Calculated properties

MoS2, sheet
functional: WC+SOC
m_e*: 0.42 mₑ

KNbO3 (Pm-3m), +1.2% uniaxial strain along [111]
functional: GW (G0W0@PBE)
computed VBM–CBM gap: 2.33 eV

TiWN2 (P-6m2), -1% biaxial strain in the (0001) plane
functional: PBEsol
avg. Fermi velocity v_F: 2.357 10⁵ m/s
strain energy: 4.644 meV/atom
average in-plane stress (tensile positive): -7.709 GPa

Os4GeSi3 (R3), -1.5% biaxial strain in the (11-20) plane
functional: LDA
remark: doubtful
m_e*: 1.20 mₑ

ordered Sn0.25Si0.75 (Fmm2, orthorhombic), +1.5% equibiaxial strain in (010)
functional: PBEsol
a: 4.082 Å
cell parameter along the b axis: 9.478 Å
c-axis length: 10.31 Å
crystal density: 3.379 g cm⁻³
avg. NN distance r_NN: 2.427 Å
smallest first-neighbour distance of tin: 2.570 Å

Y2AlN3 (P63mc, hexagonal), at the lattice parameters of In2AlN3
functional: PBE0@PBE
computed min. direct gap: 4.722 eV

ordered CdAl0.5In1.5O4 (R-3m, rhombohedral)
functional: PBE
computed min. direct gap: 1.073 eV

Cu3NiSb3As5 (Pm, monoclinic)
functional: PET-OMat-S (machine-learned potential)
remark: without LO-TO splitting
highest phonon wavenumber at q = 0 (without LO–TO splitting): 245 cm⁻¹

CoAl (Pm-3m), on the lattice of IrAl
functional: r²SCAN
avg. NN distance r_NN: 2.593 Å
mean distance between the cobalt site and the 8 closest atoms: 2.593 Å

WTi3Se5Te3 (P3m1, trigonal), at a pressure of 2 GPa
functional: rVV10
a: 3.527 Å
c-axis length: 25.87 Å
crystal density: 6.583 g cm⁻³
avg. NN distance r_NN: 2.652 Å
smallest first-neighbour distance of selenium: 2.589 Å
longest Se bond length in the first coordination shell: 2.603 Å

ordered Cd0.5Zn0.5S0.2Te0.8 (Cm, monoclinic), -1% equibiaxial strain in (100)
functional: Stillinger-Weber (force field)
strain energy: 1.743 meV/atom
average in-plane stress (tensile positive): -0.968 GPa

zinc-blende InP (F-43m), +1.5% biaxial strain in the (001) plane
functional: PBEsol
atomic volume: 25.6 Å^3/atom
measured: unstrained InP (F-43m): volume = 25.27 Å³/atom (diffraction)

ordered Hf0.5Zr0.5Br1.5Cl1.5 (P31m, trigonal), at a pressure of 1.5 GPa
functional: PBE+D3(BJ)
atomic volume: 26.3 Å^3/atom

BTiN2Cl (I-4m2, tetragonal)
functional: PET-MAD-S 1.6 (machine-learned potential)
remark: without LO-TO splitting
highest phonon wavenumber at q = 0 (without LO–TO splitting): 1586 cm⁻¹

Mg3Li2Au (P-3m1, trigonal), (10-10) plane strained biaxially by +1.5%, remaining dimensions unchanged
functional: PBEsol
avg. NN distance r_NN: 2.800 Å
smallest first-neighbour distance of lithium: 2.771 Å
longest Li bond length in the first coordination shell: 3.450 Å

ordered LiTa0.5Nb0.5O3 (R3, rhombohedral), uniaxial [0001] strain of +1%
functional: PBE
remark: doubtful
m_e*: 1.42 mₑ

D019 Ti3Sn, at a pressure of 3 GPa
functional: PET-OMAD-S (machine-learned potential)
atomic volume: 16.9 Å^3/atom

ScB4N5 (R3m, rhombohedral)
functional: r²SCAN
m_e*: 2.75 mₑ

ScNbN2O (Cmmm), +2% uniaxial strain along [010]
functional: PBE
computed VBM–CBM gap: 1.23 eV

BaLi4La (F-43m, cubic)
functional: PET-MAD-S 1.6 (machine-learned potential)
remark: without LO-TO splitting
highest phonon wavenumber at q = 0 (without LO–TO splitting): 295 cm⁻¹

GaB3P4 (Imm2, orthorhombic), at a pressure of 3 GPa
functional: rev-vdW-DF2
computed VBM–CBM gap: 0.00 eV

Heusler LuCu2In (Fm-3m, cubic), at a pressure of 10 GPa
functional: PBEsol
atomic volume: 15.5 Å^3/atom
measured: LuCu2In (Fm-3m) at ambient pressure: volume = 17.24 Å³/atom (diffraction)

LiAu3 (I4/mmm, tetragonal), +0.75% equibiaxial strain in (001)
functional: WC
atomic volume: 16.3 Å^3/atom
measured: unstrained LiAu3 (Pm-3m): volume = 15.68 Å³/atom (diffraction)

Ta3TiC4 (Cmmm)
functional: LDA
near-Fermi-level density of states (DOS, window half-width ≈ 0.2 eV): 0.317 states/eV per atom

ordered LaScGe0.5Si0.5 (I4mm, tetragonal)
functional: r²SCAN
near-Fermi-level density of states (DOS, window half-width ≈ 0.2 eV): 1.122 states/eV per atom

zinc-blende InAs, +2.4% equibiaxial strain in (111)
functional: PBEsol
a: 6.160 Å
crystal density: 5.397 g cm⁻³
avg. NN distance r_NN: 2.643 Å
smallest first-neighbour distance of indium: 2.643 Å
longest In bond length in the first coordination shell: 2.676 Å
out-of-plane strain ε_⊥ for the (111) orientation: -1.459 %
measured: InAs (F-43m): a = 6.06 Å (unstrained); unstrained InAs (F-43m): density = 5.67 g/cm³

ordered Hf0.75Ti0.25O2 (P-43m, cubic)
functional: PBE
computed min. direct gap: 3.430 eV

Zn3InScO6 (R3m), +2% uniaxial strain along [11-20]
functional: r²SCAN
atomic volume: 12.6 Å^3/atom

Mg2SiO4 (P-3m1, trigonal)
functional: PBEsol
m_e*: 0.40 mₑ

ordered Rb0.5Li0.5H (P4/mmm, tetragonal)
functional: WC
m_e*: 0.58 mₑ

w-BN (P63mc, hexagonal), +2.4% equibiaxial strain in (0001)
functional: PBE+D4
atomic volume: 6.2 Å^3/atom
measured: unstrained BN (F-43m): volume = 5.91 Å³/atom (diffraction)

ordered LuMnGe1.5Si0.5 (Immm, orthorhombic)
functional: PBE
atomic volume: 17.8 Å^3/atom